Calculated properties

Compound	Symmetry	System	Method	Result	experiment
Al6 La2 Zn3	P-62m	-	r2SCAN with the coupling to phonons	Sommerfeld coefficient γ (r2SCAN, SOC-corrected where applicable) 9.44 mJ/(mol K²)	-
N1 Sc2	Fd-3m	-	r2SCAN+rVV10	ratio of the two largest principal plasma energies (smaller/larger) 1; solar absorptance of a flat surface 56 %; light transmittance τ_v of a layer of thickness 10 nm under daylight illumination 42 %; −ε′/ε″ (633 nm) 0.00; optical reflectivity at a wavelength of 633 nm 44 %; reflectance difference between polarizations at 633 nm 0 points	-
O6 P1 Sr1 V1	P2_1/c	-	r2SCAN	magnetization M 0.00 Bohr magnetons per atom	-
Gd2CuO4 (gadolinium copper oxide)	I4/mmm	-	r2SCAN+U	V/N 12.8 Å³ per atom	volume 12.75 Å³/atom (diffraction)
S2 Tc3 Tl2	C2/m	-	r2SCAN+rVV10	volumetric mass density 9.51 g cm⁻³; decomposition energy (negative if stable) 315 meV atom⁻¹; E_coh per atom 4.43 eV/atom; electronic density of states at the Fermi level N(E_F) 0.53 per eV per atom	-
La4 P3 S1	Cmmm	-	r2SCAN	electron-phonon resistivity at room temperature along the direction of highest conductivity 22.27 uOhm cm	-
Ba3Sn2N2	P21/m	(101) surface	r2SCAN	work function φ 2.23 eV	-
CaPd4Ge2	P42/mnm	-	linear response in r2SCAN	λ_ep 0.42	-